When ZrAl (P4/mmm, tetragonal) is calculated with PBEsol, the elastic Debye temperature is 415.5 K.
When ordered Si₁.₅Ge₀.₅C (Cmc2₁, orthorhombic) is calculated with PET-MAD-S 1.6 (machine-learned potential), the elastic Debye temperature is 765.5 K.
We ran GFN1-xTB (tight binding) on ordered In₀.₈₇₅Al₀.₁₂₅N (Pm, monoclinic) and found that its elastic Debye temperature is 296.6 K.
When ordered Ga₀.₅Al₀.₅As₀.₅Sb₀.₅ (Pmm2, orthorhombic) is calculated with PET-OMat-S (machine-learned potential), the elastic Debye temperature is 297.1 K.
We ran PBE+D3 on In₂AlN₃ (I4̄m2, tetragonal) and found that its elastic Debye temperature is 449.2 K.
When brookite (titanium(IV) oxide) is calculated with PBEsol, the elastic Debye temperature is 687.3 K. As measured, TiO2 (rutile, P42/mnm) has a Debye temperature of 784.4 K (298 K, from elastic constants, Hill average of single-crystal elastic constants, ultrasonic pulse).
We ran revPBE on RuMoN₂ (P3̄m1, trigonal) and found that its elastic Debye temperature is 521.4 K.
When ordered Mg₀.₅Zn₀.₅O (Pmc2₁, orthorhombic) (lattice fixed to that of CdZnO₂) is calculated with PBEsol, the elastic Debye temperature is 495.6 K.
We ran PBE on VTiC₂ (P4/mmm, tetragonal) and found that its elastic Debye temperature is 951.2 K.
When AlGa₂PAs₂ (Imm2, orthorhombic) is calculated with PET-OMAD-S (machine-learned potential), the elastic Debye temperature is 350.1 K.
When SnSF₂ (P4/mmm, tetragonal) is calculated with PBEsol, the elastic Debye temperature is 355.7 K.
When B2 YZn (Pm-3m) is calculated with PBEsol, the elastic Debye temperature is 290.3 K. In experiments on it, the Debye temperature is 307 K (from the elastic constants, on a single crystal).